When arsenic-site tellurium (site 4 of 4) in AlB3As4 (space group R3m) (1 out of 16) is calculated with PBEsol, the energy of substitution is 1.8 eV.
We ran PBEsol on a neutral fluorine-site vacancy (site 3 of 5) in Li3VOF5 (space group P1) (30-atom supercell, referenced to the pure elements) and found that its formation enthalpy is 5.2 eV.
We ran r2SCAN on gallium-site calcium in wurtzite GaN (space group P63mc) (1 out of 18) and found that its cell spin magnetic moment is 0.999 Bohr magnetons and its largest atomic spin magnetic moment is 0.152 Bohr magnetons.
We ran PET-MAD-S 1.6 (machine-learned potential) on Ta (space group Im-3m) and found that its atomic volume is 18 Å3/atom. As measured, Ta (Im-3m) has a volume of 18.01 Å³/atom (diffraction).
When copper-site germanium in chalcopyrite CuAlS2 (1 out of 10) is calculated with r2SCAN, the energy of substitution is 3.5 eV.
When Rb3TaS2Se2 (space group Fmm2) is calculated with HSE06, the calculated maximum gap around the Fermi energy is 3.284 eV and the calculated E_gap (HOMO-LUMO) is 3.284 eV.
We ran r2SCAN+rVV10 on the (10-11) surface of Ti (space group P6/mmm) (15.9 Å film) and found that its average DOS within approximately ±0.2 eV of the Fermi level is 1.126 states/eV per atom.
When a (11-20)-oriented surface of KIrF6 (space group R-3m) (7.6 Å slab) is calculated with LDA (remark: doubtful: it includes the strain energy of another functional's geometry), the E_surf is 0.2 J m-2.
We ran PBEsol on RhCoP (space group P4/nmm) (remark: without LO-TO splitting) and found that its maximum zone-center phonon frequency (no LO-TO splitting) is 490 cm^-1.
When HfNi2Te3 (space group C2/m) is calculated with PBEsol, the ΔEf is -0.5 eV per atom.
When YZrB4 (space group P6/mmm) is calculated with PBEsol, the calculated energy band gap is 0.0 eV.
We ran r2SCAN on In substituting for Al (3-fold site) in IrAl3 (space group P63/mmc) (16.7% In) and found that its lattice parameter along the a axis is 4.409 Å, its lattice parameter c is 7.738 Å, its average distance from the impurity site to the 3 nearest atoms is 2.546 Å and its ΔV_atom/V_atom is 6.502 %.
When a (110)-oriented surface of ScAg4 (space group I4/m) (4.6 Å slab) is calculated with HSE06, the calculated energy band gap is 0.0 eV.
We ran SevenNet-0 (machine-learned potential) on Ta2NbVN4 (space group P-6m2) and found that its lowest zone-centre optic mode frequency (negative when imaginary) is 58.23 cm^-1.
We ran PBEsol on a (101)-oriented surface of Au5Zn4Ge (space group P4/mmm) (12.5 Å slab) and found that its average nearest-neighbour interatomic distance is 2.634 Å, its z_max − z_min of the slab's atomic positions is 11.56 Å and its closest atom–atom distance is 2.542 Å.
We ran PBEsol on a (11-20) film of CoCuSn4 (about 9 Å thick ({110} on the underlying cubic axes), with In for the outermost Sn) and found that its average nearest-neighbour interatomic distance is 2.603 Å, its geometric thickness (center to center of the outermost atoms) is 6.822 Å and its first-neighbor distance from a substitutional site to the film's host atoms is 2.594 Å.
When Sc3Pd2Cu (space group P4/mmm) is calculated with PBEsol, the bulk modulus B is 114 GPa.
We ran MS1 on a film with its surfaces parallel to the (0001) planes of Rh2Pd3 (≈11-Å-thick layer, film plane {111} in the underlying cubic frame, outermost Rh exchanged for Co) (remark: doubtful: the cell isn't fully relaxed) and found that its average DOS within approximately ±0.2 eV of the Fermi level is 1.185 states/eV per atom, its spin polarization around the Fermi energy is -69.99 % and its largest atomic spin magnetic moment is 2.185 Bohr magnetons.
We ran RS-DDH on a neutral tungsten-site vacancy in MgZn2WO6 (space group R3) (supercell size: 40 atoms) and found that its calculated E_gap (HOMO-LUMO) is 2.232 eV, its cell spin magnetic moment is 6 Bohr magnetons and its largest atomic spin magnetic moment is 0.831 Bohr magnetons.
We ran HSE06 on Sn substituting for Ta in Ba3CoTa2O9 (space group P-3m1) (1 in 4) and found that its calculated E_gap (HOMO-LUMO) is 1.716 eV, its cell spin magnetic moment is 7 Bohr magnetons and its largest atomic spin magnetic moment is 3.146 Bohr magnetons.
When ordered Ti5Si0.5Ge0.5 (space group C2/m) is calculated with HSE06, the average DOS within approximately ±0.4 eV of the Fermi level is 0.721 states/eV per atom.
We ran PBEsol on sulfur-site bromine (site 2 of 4) in RbVP2S7 (space group C2) (1 out of 28) and found that its calculated E_gap (HOMO-LUMO) is 0.000 eV.
When Sc2AlIn3Te8 (space group C2/m) is calculated with BEEF-vdW, the average DOS within approximately ±0.4 eV of the Fermi level is 0.405 states/eV per atom.
When As substituting for Si in Heusler MnCo2Si (space group Fm-3m) (1 in 8) is calculated with PBEsol+DMFT, the maximum PM-phase persistent d-shell moment is 3.343 Bohr magnetons and the largest equal-time local magnetic moment of any d shell is 3.533 Bohr magnetons.
When Ca2Pb2TeS3 (space group I4/mmm) is calculated with r2SCAN, the mass density is 5.435 g/cm3, the average nearest-neighbour interatomic distance is 2.953 Å, the lattice parameter along the a axis is 6.038 Å, the lattice parameter c is 12.04 Å, the avg. distance from Te to its 6 NNs is 3.067 Å and the avg. distance from S to its 6 NNs is 3.001 Å.
When Cu2CdSiS4 (space group I-42m) is calculated with r2SCAN+SOC, the atomic volume is 19 Å3/atom. Experimentally, Cu2CdSiS4 (Pmn21) has a volume of 19.24 Å³/atom (diffraction).
We ran PBEsol on neutral antisite lanthanum on the platinum sublattice in SrLaPt2P2 (space group P63/mmc) (48-atom supercell, referenced to the pure elements) and found that its formation enthalpy is 2.4 eV.
When a neutral lead-site vacancy in HPbSeBr (space group C2/m) (supercell size: 24 atoms) is calculated with DD-r2SCANH, the calculated maximum gap around the Fermi energy is 3.026 eV and the calculated E_gap (HOMO-LUMO) is 3.026 eV.
When a neutral phosphorus-site vacancy (site 6 of 6) in In7AlP6As2 (space group R3m) (48-atom supercell, referenced to the pure elements) is calculated with HSE06 (remark: doubtful: it includes the strain energy of another functional's geometry), the formation enthalpy is 3.0 eV.
We ran r2SCAN on Ti3Nb3Ge2Si (space group P-62m) and found that its average DOS within approximately ±0.2 eV of the Fermi level is 0.713 states/eV per atom.
When Be3Zn4Te7 (space group R3m) is calculated with PET-OMat-S (machine-learned potential), the ΔEf is -0.4 eV per atom.
We ran GAM on a neutral lithium interstitial in Pb4Sn3S5Se2 (space group Cm) (42-atom supercell, referenced to the pure elements) (remark: doubtful: it includes the strain energy of another functional's geometry) and found that its formation enthalpy is 0.6 eV.